Computed values

According to r2SCAN+SOC, Zn-site Mg in ZnAg$_3$Sr$_2$ [Fmmm] (1 out of 6) (remark: doubtful: it includes the strain energy of another functional's geometry) has a ΔE$_{sub}$ of 0.37 eV.
At the r²SCAN level, the (010) facet of TiMn$_2$S$_4$ [Cm] (4.8 Å slab) shows a magnetic moment per atom of 1.43 μ_B/atom.
According to r2SCAN+rVV10, CoTi [Pnma] has a DOS within ~0.4 eV of E$_F$ of 0.827 states/eV per atom.
At the PBEsol level, CoFe$_3$ [P4/nmm] shows a magnetic moment per atom of 2.29 μ_B/atom. As measured, CoFe3 (phase not stated) has a saturation moment per atom of 2.5 μB (approximate peak value of Fe-Co alloys near this composition).
At the PBEsol level, Sc$_3$Te$_4$ [C2/m] shows an E$_{form}$ of -1.26 eV per atom.
At the r²SCAN level, a neutral O vacancy (site 1 of 4) in Ag3MnP2O8 [P-1] (42-atom cell) shows a M$_{tot}$ per cell of 12 μB and a maximum local spin moment of 3.757 μB.
At the HSE06 level, a thin (0001)-oriented layer of Sn$_2$V (≈7 Å thick, Sn → Pb substitution at the outermost Sn sites) shows a magnetic moment per atom of 1.12 μ_B/atom.
According to PBEsol, a thin (001)-oriented layer of CrRaS$_2$ (~9 Å thick, indexed on the ordered crystal's axes, outermost S replaced by O) has a ⟨d$_{NN}$⟩ of 2.347 Å, a thickness between the outermost atoms of 5.352 Å and a first-neighbor distance from a substitutional site to the film's host atoms of 1.844 Å.
According to HSE06, the (110) surface of Ca8Ga2Si [C2/m] (9.9 Å film) (remark: doubtful: it includes the strain energy of another functional's geometry) has a surface energy σ of 0.69 J/m2.
According to r2SCAN+rVV10, a neutral Se vacancy (site 1 of 3) in Mo2Se3Te [R3m] (24-atom cell) has an average outward movement of the atoms coordinating the defect site of -0.058 Å and a maximum atomic displacement in the host lattice of 0.064 Å.
At the HSE06 level, KTlS [P21/m] shows an E$_{form}$ of -0.79 eV per atom.
At the r²SCAN level, Zn-site Au in ZnRh$_4$Zr$_2$Sc [R-3m] (1 out of 4) shows a ΔE$_{sub}$ of 0.16 eV.
At the PET-OMat-S (machine-learned potential) level, a freestanding sheet of HgCa$_2$I$_4$ [R-3m] (1-layer slab) (remark: doubtful: it includes the strain energy of another functional's geometry) shows an E$_{form}$ of -1.49 eV per atom.
According to HISS, the (11-20) surface of GeSi3C [R-3m] (7.2 Å film) has an E$_{vac}$ − E$_F$ of 4.99 eV.
According to PBEsol, MnSe$_2$O$_5$ [C2/c] has a magnetic moment per atom of 0.62 μ_B/atom.
According to SCAN, BaSrSn4O6 [Amm2] (remark: doubtful: the cell and its end members may not have kept one structure) has a formation energy referenced to the Cmcm phases of BaSn$_2$O$_3$ and SrSn$_2$O$_3$ of -2.751 meV/atom.
At the r²SCAN level, Gd-site Er (site 2 of 2) in cubic gadolinium oxide (1 out of 16) shows a M$_{tot}$ per cell of 108 μB and a maximum local spin moment of 6.860 μB.
At the HSE03 level, Rh2NiInC [P4/mmm] (remark: doubtful: the average over energy may be far from the value at the Fermi level itself, and can even change the other way) shows a DOS within ~0.4 eV of E$_F$ of 0.346 states/eV per atom.
At the PBEsol level, neutral antisite Al on the Fe sublattice in Al$_2$Fe [Fd-3m] (Al-rich limit, 24-atom supercell) shows a ΔE$_f$ of 0.23 eV.
According to PBEsol, Mg-site Ru in magnesium acetylide (MgC$_2$) [P4$_2$/mnm] (1 out of 16) has a ΔE$_{sub}$ of 1.92 eV.
According to HSE03, MgV2O4 [I41/amd] has a DOS within ~0.4 eV of E$_F$ of 0.001 states/eV per atom and a maximum local spin moment of 1.635 μB. In the lab, it shows an ordered moment of 0.7 μB (for V, neutron diffraction).
According to r²SCAN, Te-site S (3-fold site) in AuScBaTe$_3$ [Cmcm] (1 out of 18) has a lattice constant a of 4.377 Å, a b-axis length of 14.85 Å, a unit cell dimension c of 11.24 Å, an average distance from the dopant site to its 3 nearest neighbors of 2.556 Å and a lattice volume change on a per-atom basis of -1.065 %.
At the r²SCAN level, Si$_3$GeC$_4$ [Amm2] shows an electron effective mass of 0.36 m0.
At the r²SCAN level, the (101) facet of gadolinium oxytelluride (Gd$_2$O$_2$Te) [I4/mmm] (11.2 Å slab) shows a surface energy σ of 0.99 J/m2.